Simulation summary

In the lab, BaF2 (Fm-3m) shows a volume of 19.86 Å³/atom (diffraction). According to DFT (r2SCAN), frankdicksonite (barium fluoride) has a V/N of 19.8 Å^3/atom.